{"formula": "monoclinic SrCrO4", "xc": "MS2", "atomic volume [Å³/atom]": 14, "experiment": "volume 14.26 Å³/atom (diffraction)"}
{"formula": "alpha-Cr2O3", "xc": "GGA-PBE", "low-frequency dielectric constant": 15, "experiment": "static permittivity 11.9"}
{"formula": "K3SmAs2S8", "sg": "C2/c, no. 15", "case": "r2SCAN+rVV10 optimized structure", "xc": "r2SCAN+rVV10 with independent particles and HSE06's gap, where absorption reaches 1 per μm", "remark": "by direct transitions alone, 0.43 eV above the indirect gap; 4f levels left out", "calculated optical bandgap [eV]": 3.19, "experiment": "band gap 2.2 eV (UV/vis/NIR spectroscopy)"}
{"formula": "wurtzite CdSe", "sg": "P6_3mc, no. 186", "case": "r2SCAN+rVV10 optimized structure", "xc": "HSE", "calculated VBM–CBM gap [eV]": 1.6, "experiment": "band gap 1.74 eV (300 K)"}
{"formula": "AgAsSe2", "sg": "R-3m, no. 166", "xc": "HSE", "calculated VBM–CBM gap [eV]": 0.4, "experiment": "AgAsSe2 (rocksalt (B1), Fm-3m): band gap 0.9 eV"}
{"formula": "NdGaO3", "sg": "Pnma", "xc": "r2SCAN, harmonic", "highest zone-centre mode frequency (LO/TO splitting included) [1/cm]": 695}
{"formula": "rock-salt LaN", "sg": "Fm-3m", "xc": "PET-MAD (a learned potential that was trained on r2SCAN), at its own relaxed structure and not DFT's", "atomic volume [Å³/atom]": 18, "experiment": "volume 18.62 Å³/atom (diffraction)"}
{"formula": "δ-TiH2", "xc": "optB88-vdW", "formation energy per atom [eV per atom]": -0.5, "experiment": "formation enthalpy -130.3 kJ/mol (reaction calorimetry with H2 gas at 323 K)"}